| Formula | Symmetry | Theory | Result | expt. |
|---|---|---|---|---|
| C8H10N2O6 | P1 | rVV10 | cell parameter a 4.856 Å; lattice parameter b 5.289 Å; unit-cell edge length c 9.541 Å; ρ 1.624 g/cm³; average nearest-neighbour interatomic distance 1.111 Å | a = 4.918, b = 5.49, c = 9.532 Å (293 K, X-ray diffraction, on the paper's own axes) |
| LaAlF6 | Fm-3m | HSE06 hybrid DFT | cell parameter a 8.279 Å; ρ 3.276 g/cm³; average nearest-neighbour interatomic distance 1.875 Å; minimum distance from F to its nearest neighbors 1.810 Å; maximum first-shell bond length around fluorine 1.810 Å | - |